Computed values

We ran DFT-r2SCAN on MgZn4S3Se2 (space group R3m, no. 160) and found that its average volume per atom is 21.4 Å3/atom.

We ran MACE-MPA-0 (machine-learned potential) on Mg2ZrO4 (space group Pbam, no. 55) and found that its average volume per atom is 12.0 Å3/atom.

We ran DFT-r2SCAN on RuAl3 (space group C2/c, no. 15) and found that its average volume per atom is 14.9 Å3/atom.

When CuInAl3GaO8 (space group R3m, no. 160) is calculated with DFT (LDA), the average volume per atom is 9.9 Å3/atom.

We ran DFT-r2SCAN on Ba2BiInS5 (space group Cmc21, no. 36) and found that its average volume per atom is 27.8 Å3/atom. In the lab, it shows a volume of 27.36 Å³/atom (293 K, diffraction).

When CuAg4Sn (space group C2/m, no. 12) is calculated with AM05, the average volume per atom is 17.0 Å3/atom.

We ran DFT-HSE06 on trichromium silicide (space group Pm-3n, no. 223) and found that its average volume per atom is 11.0 Å3/atom. Measurements on it find a volume of 11.81 Å³/atom (diffraction).

When Mo3Rh2Co (space group P-6m2, no. 187) (at 2 gigapascals) is calculated with DFT-r2SCAN, the average volume per atom is 14.0 Å3/atom.

When Rb2NaTa3O9 (space group P-3m1, no. 164) is calculated with DFT-PBEsol, the average volume per atom is 12.8 Å3/atom.

We ran r2SCAN+D3(BJ) on GaAlSeS (space group P3m1, no. 156) and found that its average volume per atom is 23.2 Å3/atom.

We ran HSE12s on ditungsten boride (space group I4/mcm, no. 140) and found that its average volume per atom is 12.1 Å3/atom. Experimentally, it has a volume of 12.26 Å³/atom (diffraction).

When ZrAl7 (space group Fm-3m, no. 225) is calculated with DFT-r2SCAN, the average volume per atom is 16.8 Å3/atom.

We ran r2SCAN+rVV10 on TaSiTe (space group P4/nmm, no. 129) and found that its average volume per atom is 21.0 Å3/atom.

We ran r2SCAN+SOC on BaRhAs2 (space group R-3m, no. 166) and found that its average volume per atom is 22.8 Å3/atom.

We ran r2SCAN+D4 on BSeF (space group Amm2, no. 38) and found that its average volume per atom is 19.7 Å3/atom.

We ran MACE-MPA-0 (machine-learned potential) on BeO (space group Fm-3m) and found that its average volume per atom is 6.1 Å3/atom. Experiment gives BeO (P63mc) a volume of 6.90 Å³/atom (diffraction).

When Al4BAs5 (space group R3m, no. 160) is calculated with DFT (LDA), the average volume per atom is 20.5 Å3/atom.

When Y3ScO (space group Pm-3m, no. 221) is calculated with HSEsol, the average volume per atom is 22.5 Å3/atom.

When BiNO2F6 (space group Cmmm, no. 65) (at 3 gigapascals) is calculated with rVV10 (remark: doubtful: it relaxed to a cell whose proportions differ from the given one's by over 8%), the average volume per atom is 12.8 Å3/atom.

When Sn2SeS3 (space group R-3m, no. 166) ((0001) biaxial strain, ε = -1.2%) is calculated with DFT-PBEsol, the average volume per atom is 23.5 Å3/atom.

We ran r2SCAN+SOC on La2AgCu (space group P4/mmm, no. 123) and found that its average volume per atom is 25.9 Å3/atom.

When RbBrF (space group I4/mmm) is calculated with PET-MAD-S 1.6 (machine-learned potential), the average volume per atom is 26.7 Å3/atom.

When EuMnCoP2 (space group I-4m2, no. 119) is calculated with DFT-r2SCAN (remark: doubtful: it relaxed to a cell whose proportions differ from the given one's by over 8%), the average volume per atom is 16.7 Å3/atom.

When Rb2YScS4 (space group P2/m, no. 10) is calculated with DFT-r2SCAN, the average volume per atom is 25.9 Å3/atom.